PBEsol gives Ba$_2$ScO$_4$ (I4/mmm) a formation energy from the elements of -2.84 eV per atom.
HSE06 predicts that CuHgF$_5$ (C2/m) has a calculated energy gap between occupied and unoccupied states of 2.362 eV and a maximum site-projected spin moment of 1.285 Bohr magnetons.
PBEsol predicts that Mg$_3$Pt$_7$(100) surface (C2/m) (film thickness 6.9 Å) has a near-Fermi-level density of states (DOS, window half-width ≈ 0.2 eV) of 0.834 states/eV per atom.
PBEsol gives a thin film exposing the (100) face of Ba$_3$AuAg$_3$ (around 11 Å in thickness, indices relative to the ordered structure's axes, outermost Ag exchanged for Zn) a near-Fermi-level density of states (DOS, window half-width ≈ 0.2 eV) of 0.674 states/eV per atom.
HSE06 predicts that neutral antisite Ta on the Mo sublattice ($\mathrm{Ta_{Mo}}$) in Ta$_2$MoSe$_4$Te$_2$ (P3m1) (36-atom simulation cell) (remark: doubtful: the cells may differ in a second way, such as a distortion that only some of them made, so their differences needn't come from the stated change) has a near-Fermi-level density of states (DOS, window half-width ≈ 0.4 eV) of 0.411 states/eV per atom.
LDA gives RbBeCl$_3$(010) surface (Cmc2$_1$) (film thickness 20.6 Å) an electron affinity of 2.20 eV.
HSEsol gives a (110) film of Ti2NbSb (about 10 Å thick (on the ordered crystal's own axes), with As for the outermost Sb) a calculated band gap of 0.00 eV.
Experiment gives MgGeN2 (Pna21) a band gap of 4.28 eV (film, optical transmittance). HSE06 gives Ta at the Ge position ($\mathrm{Ta_{Ge}}$) in wurtzite-derived MgGeN$_2$ (1/8 substitution) a calculated width of the largest electronic gap close to E$_F$ of 3.768 eV, a calculated energy gap between occupied and unoccupied states of 0.292 eV, a net spin magnetization integrated over the cell of 0.999 Bohr magnetons and a maximum site-projected spin moment of 0.588 Bohr magnetons.
TM gives a neutral Hf monovacancy ($\mathrm{V_{Hf}}$) in a sheet of HfSe$_3$ (supercell of 32 atoms, under hafnium-rich conditions) (remark: doubtful: it includes the strain energy of another functional's geometry) an energy of formation of 6.74 eV.
r2SCAN gives neutral antisite As on the In sublattice ($\mathrm{As_{In}}$) (site 2 of 3) in In$_3$AlN$_3$As (P3m1) (32-atom simulation cell) a near-Fermi-level density of states (DOS, window half-width ≈ 0.4 eV) of 0.078 states/eV per atom.
MS0 predicts that a neutral Tl interstitial in CsNaTlBi (R3m) (32-atom cell) (remark: doubtful) has a net spin magnetization integrated over the cell of 0.340 Bohr magnetons and a maximum site-projected spin moment of 0.025 Bohr magnetons.
rev-vdW-DF2 gives PS$_2$ (P$\bar{3}$m1) a K$_0$ of 48 GPa.
r2SCAN+rVV10 gives CaTeMoO6 (P-421m) a D$_{calc}$ of 4.702 g cm⁻³, an avg. NN distance r$_{NN}$ of 1.863 angstrom, a lattice parameter along the a axis of 5.328 angstrom, a unit-cell parameter c of 8.947 angstrom and an average distance from Ca to its 6 nearest neighbors of 2.404 angstrom.
r2SCAN predicts that Ag substituting for Zr in Ruddlesden-Popper Ba2ZrO4 (I4/mmm) (1 in 5) has a calculated width of the largest electronic gap close to E$_F$ of 2.618 eV and a calculated energy gap between occupied and unoccupied states of 0.707 eV.
r2SCAN gives a neutral Al monovacancy ($\mathrm{V_{Al}}$) (next to 2 As and 2 Sb) in In$_3$Al$_3$As$_2$Sb$_4$ (Cm) (36 atoms per supercell, pure elements as reference) (remark: doubtful) an energy of formation of 2.42 eV.
HSE06 gives TiNbPdZn (P4mm) (remark: doubtful: it includes the strain energy of another functional's geometry) a formation energy from the elements of -0.36 eV per atom.
r2SCAN+rVV10 predicts that La4Te3S (R-3m) (remark: doubtful: it includes the strain energy of another functional's geometry) has a formation energy from the elements of -2.00 eV per atom.
r2SCAN+D3(BJ) predicts that a neutral Au monovacancy ($\mathrm{V_{Au}}$) (next to 1 Au and 2 Ge) in Ba$_2$Au$_3$Ge (Pmm2) (24-atom simulation cell) has a near-Fermi-level density of states (DOS, window half-width ≈ 0.4 eV) of 0.523 states/eV per atom.
PBEsol predicts that CuAuB$_2$S$_4$ (P1) has a polycrystalline longitudinal sound velocity of 4.784 km/s, a shear sound speed (polycrystalline) of 2.685 km/s and a Debye temperature Θ$_D$ from the average sound velocity of 351.0 K.
SevenNet-0 (machine-learned potential) predicts that BaSrBiF$_2$ (I4mm) has an elastic stiffness coefficient c$_{44}$ of 14.99 GPa, a VRH Poisson's ratio of 0.311, a polycrystalline longitudinal sound velocity of 3.013 km/s, a shear sound speed (polycrystalline) of 1.578 km/s and a Debye temperature Θ$_D$ from the average sound velocity of 175.9 K.
r2SCAN gives a neutral B monovacancy ($\mathrm{V_{B}}$) in Ga$_4$BP$_5$ (R3m) (40-atom simulation cell) a maximum change in position of a host atom of 0.451 angstrom.
PBEsol gives a neutral K vacancy (9-fold site) in KTaS5 (P21/c) (56-atom cell, from the pure elements) an energy of formation of 3.39 eV.
Experiment gives Rb5Au3O2 (Pbam) a volume of 29.92 Å³/atom (diffraction). r2SCAN predicts that Rb$_5$Au$_3$O$_2$ (Pbam) has a cell volume per atom of 29.9 Å3/atom.
HSE06 predicts that ScCu$_2$Si(001) surface (Cmcm) (film thickness 9.5 Å) (remark: doubtful: it includes the strain energy of another functional's geometry) has a surface energy per unit area of 1.58 J/m2.
HSE06 predicts that La$_5$AgIn$_4$(110) surface (P4/mmm) (film thickness 10.4 Å) has a calculated band gap of 0.00 eV.
PBEsol gives LaTiGe(100) surface (P4/nmm) (film thickness 6.2 Å) a surface energy per unit area of 1.42 J/m2.
N12 predicts that YAgS$_2$(100) surface (P2/m) (film thickness 13.0 Å) has an ionization energy of 4.82 eV.
optB86b-vdW gives Hf$_4$Co$_7$Ge$_6$ (Im$\bar{3}$m) a near-Fermi-level density of states (DOS, window half-width ≈ 0.4 eV) of 0.539 states/eV per atom.
EAM (force field) gives Ta$_6$CuPd$_3$ (Amm2) a shear sound speed (polycrystalline) of 1.831 km/s and a Debye temperature Θ$_D$ from the average sound velocity of 238.7 K.
r2SCAN predicts that Sc$_6$AsS$_5$ (C2/m) has an average distance from Sc to its 6 nearest neighbors of 2.628 angstrom.
r2SCAN+rVV10 gives Ni$_6$Sb (P4/mmm) a near-Fermi-level density of states (DOS, window half-width ≈ 0.4 eV) of 0.980 states/eV per atom, a spin polarization P close to the Fermi level of -57.84 % and a maximum site-projected spin moment of 0.886 Bohr magnetons.
r2SCAN gives Al substituting for Co in Ca2CoC2N2 (Ibam) (1 in 4) a substitutional energy of 1.83 eV.